Calculations on Mg2NbPd3 (P4/mmm) (-1% biaxial strain in the (100) plane) with N12 yield a calculated VBM–CBM gap of 0.00 eV.
Calculations on rhombohedral ZnRhF6 (R-3) with HISS yield a calculated VBM–CBM gap of 3.48 eV.
Calculations on L12 TaRh3 (Pm-3m) (+2.4% uniaxial strain along [001], other dimensions held) with HISS+SOC yield a calculated VBM–CBM gap of 0.00 eV.
With HSE06 hybrid DFT, we obtain for wolframite-type NiMoO4 (-2.4% uniaxial strain along [100]) (remark: not the ground state) a calculated VBM–CBM gap of 3.04 eV. In the lab, unstrained NiMoO4 (P2/c) shows a band gap of 1.7 eV (polycrystal, 295 K, optical reflectance edge).
Calculations on orthorhombic Pb2CdS3 (Immm) with HSE06 hybrid DFT yield a calculated VBM–CBM gap of 1.20 eV.
With DD-RSH-CAM, we obtain for monoclinic La3NOS2 (C2/m) a calculated VBM–CBM gap of 3.37 eV.
Calculations on trigonal BaCaCu2P2 (P-3m1) with HISS (remark: doubtful) yield a calculated VBM–CBM gap of 0.44 eV.
Calculations on Ta4WTi (P4/mmm) with PBEsol+DMFT yield a calculated VBM–CBM gap of 0.00 eV.
With DD-RSH-CAM, we obtain for SrBiO3 (R-3) a calculated VBM–CBM gap of 1.84 eV.
With HSE06 hybrid DFT, we obtain for tetragonal Zr2PdSi2 (P4/mbm) a calculated VBM–CBM gap of 0.00 eV.
Calculations on orthorhombic NbMo2 (Cmmm) with HSE06 hybrid DFT yield a calculated VBM–CBM gap of 0.00 eV.
Calculations on orthorhombic Al4NAs3 (Amm2) with HSE03 yield a calculated VBM–CBM gap of 0.00 eV.